Calculated properties

| Crystal | Symmetry | Functional | a-axis length [Å] | Length of lattice vector c [Å] | experimental value |
|---|---|---|---|---|---|
| Ag3 Cu1 S2 | I41/amd | HSEsol | 8.474 | 11.840 | a = 8.637, c = 11.769 Å (powder XRD) |